Calculated properties

We ran PBEsol on Y3Au2Ag (P4/mmm) and found that its volume per atom is 22.6 Å^3/atom.
When GaAlB3N5 (R3m) is calculated with HSEsol, the volume per atom is 7.7 Å^3/atom.
We ran r2SCAN+D3(BJ)-ATM on TiGeO4 (I-4m2) and found that its volume per atom is 10.9 Å^3/atom.
When CaMgAsCl (R-3m) is calculated with PET-OMAD-S+D3(BJ) (machine-learned potential) (remark: doubtful: it relaxed to a cell whose proportions differ from the given one's by over 8%), the volume per atom is 22.7 Å^3/atom.
When ordered Ga0.75Al0.25P0.5Sb0.5 (R3m) is calculated with SevenNet-0 (machine-learned potential), the volume per atom is 25.1 Å^3/atom.
When Sn2SiGe3 (P3m1) is calculated with optPBE-vdW, the volume per atom is 27.5 Å^3/atom.
When ZrZnBi (I4/mmm) is calculated with r²SCAN, the volume per atom is 22.8 Å^3/atom.
When tetragonal silver indium diselenide is calculated with r2SCANh, the volume per atom is 28.0 Å^3/atom. Experimentally, it has a volume of 27.00 Å³/atom (diffraction).
When Ag4ZrTe3S (Cm) is calculated with PBEsol, the volume per atom is 27.1 Å^3/atom.
When Mg4Rh4PbSi3 (I4mm) is calculated with r²SCAN, the volume per atom is 17.3 Å^3/atom.
We ran HSE06 on Cs2Li2MgZnS4 (C222) and found that its volume per atom is 24.2 Å^3/atom.
When IrRhZnAl (F-43m) (-0.8% biaxial strain in the (110) plane) is calculated with PBEsol, the volume per atom is 13.1 Å^3/atom.
When ordered ZrNbAl0.5Ga0.5 (Cmcm) is calculated with HSE12s, the volume per atom is 19.1 Å^3/atom.
When La3AlC (Pm-3m) is calculated with r²SCAN, the volume per atom is 28.4 Å^3/atom.
We ran HSE06 on ordered Hf0.5Zr0.5Au4 (P4/m) and found that its volume per atom is 17.9 Å^3/atom.
We ran HSE06 on ordered Ba1.5Sr0.5SnS4 (C2) and found that its volume per atom is 29.9 Å^3/atom.